First-principles data

Within PET-MAD-S 1.6 (machine-learned potential), GaIn3PSb3 [Amm2, #38] (remark: without LO-TO splitting) is found to have a highest-frequency Γ mode without LO–TO splitting of 290 cm⁻¹.
Within revPBE, CsCl-type MoTa (+0.5% equibiaxial strain in (111)) is found to have a computed band gap of 0.0 eV.
Within r2SCAN meta-GGA, B2 VMn is found to have an atomic volume of 12 Å3/atom. Experiment gives VMn (Pm-3m) a volume of 12.19 Å³/atom (diffraction).
Within DFT (PBE), MgZnO2 [P3m1] (-2.25% uniaxial strain along [11-20], other dimensions held) is found to have a hole effective mass m_h* harmonically averaged over directions of 0.892 m₀, a strain energy per atom of 4.019 meV per atom and a uniaxial stress (tension positive) of -4.428 GPa.